Formula; Symmetry; System; Theory; Remark; Result; experimental value
post-perovskite magnesium metagermanate; -; Au_{Ge} defect, substitution level 1/6; hybrid DFT (HSE06); -; "calculated largest energy gap near the Fermi level 1.303 eV; calculated HOMO-LUMO gap 1.303 eV; net spin magnetic moment per cell 1 μ_B; max. atomic spin moment ms 0.402 μ_B"; undoped MgGeO3 (Pbca): optical gap 5.68 eV (polycrystal, 295 K, diffuse reflectance)
Tl6SBr4; P4/mnc; -; DFT-PBEsol; -; "calculated largest energy gap near the Fermi level 1.347 eV; calculated HOMO-LUMO gap 1.347 eV"; -
BeZnSe2; P-4m2; I_{Se} defect, substitution level 1/16; hybrid DFT (HSE06); -; "calculated largest energy gap near the Fermi level 2.925 eV; calculated HOMO-LUMO gap 0.000 eV"; -
GaAl2AsSb2; I-4m2; Sn_{Ga} defect, substitution level 1/5; SCAN+rVV10; -; "calculated largest energy gap near the Fermi level 0.457 eV; calculated HOMO-LUMO gap 0.000 eV"; -
B-tantalum pentoxide; -; Ir_{Ta} defect, Ir doping level: 12.5%; hybrid DFT (HSE06); -; "calculated largest energy gap near the Fermi level 1.548 eV; calculated HOMO-LUMO gap 1.547 eV; net spin magnetic moment per cell 2 μ_B; max. atomic spin moment ms 0.951 μ_B"; undoped Ta2O5 (Amm2): band gap 4.0 eV (powder, diffuse reflectance)
barium tungstate (BaWO4); C2/c; Ca_{W} defect, substitution level 1/4; DFT-PBEsol; doubtful; calculated largest energy gap near the Fermi level 2.850 eV; -
BiCrF6; R-3; Bi_{Cr}^{×} defect, supercell size: 32 atoms; DD-PBE0; -; "calculated largest energy gap near the Fermi level 6.781 eV; calculated HOMO-LUMO gap 6.781 eV; net spin magnetic moment per cell 9 μ_B; max. atomic spin moment ms 2.585 μ_B"; -
PtBr2I2; P-1; Rh_{Pt} defect, substitution level 1/6; HSE06+D3(BJ); -; "calculated largest energy gap near the Fermi level 1.289 eV; calculated HOMO-LUMO gap 0.000 eV"; -